formula; symmetry; method; atomic volume [A^3/atom]; expt.
MnO (manganese monoxide); #29; r²SCAN+U; 13.7; MnO (Fm-3m): volume 10.97 Å³/atom (diffraction)